Computed values

Task: estimate the PBEsol+D3 result for ClF3 in Cmc21.
Answer: minimum optical phonon frequency ω_min at the Γ point (imaginary modes negative) 30.43 cm^-1

Q: What does MGGAC give for SrCaNCl in P6_3mc?
A: The computed VBM–CBM gap is 2.8 eV.

Q: What does MACE-MPA-0 (machine-learned potential) give for CuPbGeAs3 in P1?
A: The bulk modulus K is 50 GPa.

Q: What does AM05 give for SrAg2Te2 in P-3m1?
A: The CBM effective mass is 0.10 m0.

Q: What does PET-OMat-S (machine-learned potential) give for TaPd in P4/nmm (+1.5% biaxial strain in the (001) plane)?
A: The minimum optical phonon frequency ω_min at the Γ point (imaginary modes negative) is 120.7 cm^-1.

Task: estimate the r²SCAN+rVV10 result for MnGe in P6/mmm.
Answer: D(E) averaged from about 0.2 eV below to about 0.2 eV above E_F 0.322 states/eV per atom, DOS spin polarization near E_F -30.24 % and maximum site-projected spin moment 2.455 μB
In experiments on MnGe (B20 cubic, P213), the ordered moment is 1.83 μB (for Mn, 10 K, neutron powder diffraction).

Task: estimate the PET-OMat-S (machine-learned potential) result for Sc4YAlN6 in Amm2.
Answer: minimum optical phonon frequency ω_min at the Γ point (imaginary modes negative) -181.4 cm^-1

Task: estimate the r2SCAN result for ZrIrBi in F-43m.
Answer: mean atomic volume 22 Å3/atom

Task: estimate the r2SCAN result for AgAlSiS4 in I-4.
Answer: computed smallest valence-to-conduction band gap at the same k-point 3.428 eV

Task: estimate the optB88-vdW result for ScZnIn in F-43m.
Answer: minimum optical phonon frequency ω_min at the Γ point (imaginary modes negative) 164.6 cm^-1

Q: What does r²SCAN+rVV10 give for CaPbSeO6 in P312?
A: The hole conductivity effective mass (directional harmonic mean) is 4.467 m0.

Q: What does PBEsol give for La3Ga2 in I4/mmm (+3% biaxial strain in the (001) plane)?
A: The mean atomic volume is 27 Å3/atom.

Q: What does r2SCAN give for BaRh2As in R-3m (remark: without LO-TO splitting)?
A: The maximum zone-center phonon frequency (no LO-TO splitting) is 211 cm^-1.

Task: estimate the HSEsol result for Y2Ag2Te in P-6m2 (lattice parameters set to Y2Cu2Te values).
Answer: D(E) averaged from about 0.2 eV below to about 0.2 eV above E_F 0.464 states/eV per atom

Task: estimate the LDA result for Pb2TiS3Se3 in P3m1 (lattice parameters set to Sn2TiS3Se3 values).
Answer: D(E) averaged from about 0.2 eV below to about 0.2 eV above E_F 0.291 states/eV per atom

Q: What does AM05 give for SrMgAuSiGe in C222_1?
A: The D(E) averaged from about 0.4 eV below to about 0.4 eV above E_F is 0.237 states/eV per atom.

Task: estimate the r2SCAN result for CaNbB4 in P6/mmm.
Answer: D(E) averaged from about 0.2 eV below to about 0.2 eV above E_F 0.314 states/eV per atom, direction-averaged Drude plasma frequency 4.528 eV, ħω_p,ab 5.023 eV, Drude plasma energy ħω_p along the c axis 3.323 eV, product of resistivity and electron mean free path, averaged over directions 12.69 10⁻¹⁶ Ω m² and ρ_0λ within the basal plane 10.85 10⁻¹⁶ Ω m²

Q: What does PBEsol+DMFT give for Ta2Co in I4/mcm (-3% biaxial strain in the (001) plane)?
A: The max. long-lived d moment (PM state) is 0.027 μB, the instantaneous d-shell moment (maximum over sites) is 1.420 μB and the quasiparticle mass renormalisation is 1.064.

Task: estimate the PBEsol on HSE06 bands + SOC result for KIrSe2 in R3m.
Answer: directionally averaged electron mobility at 300 K 188.0 cm²/Vs, electron mobility perpendicular to the c axis at 300 K 233.8 cm²/Vs, electron mobility (∥ c, 300 K) 96.42 cm²/Vs, isotropically averaged hole mobility (T = 300 K) 19.20 cm²/Vs, basal-plane hole mobility at 300 K 24.57 cm²/Vs and μ_h (∥ c, 300 K) 8.449 cm²/Vs

Q: What does HSE06 give for Li2GaAlSe2S2 in C2 (lattice parameters set to Li2InAlSe2S2 values)?
A: The computed smallest valence-to-conduction band gap at the same k-point is 2.872 eV.

Q: What does r2SCAN give for Na2CsNbO4 in I-42m ((001) biaxial strain, ε = -3%)?
A: The computed VBM–CBM gap is 4.5 eV.

Task: estimate the r2SCAN result for ZrNi2P2 in P-3m1.
Answer: mean atomic volume 14 Å3/atom

Task: estimate the r2SCAN result for InAl3N2As2 in P3m1 (+1.2% shear deformation between [1-100] and [11-20]).
Answer: mean NN distance 2.156 angstrom, shortest N nearest-neighbour distance 1.878 angstrom and distance from nitrogen to the furthest atom in its first coordination sphere 2.193 angstrom

Q: What does SevenNet-l3i5 (machine-learned potential) give for Ga4NP2As in R3m?
A: The heat of formation is -0.2 eV per atom.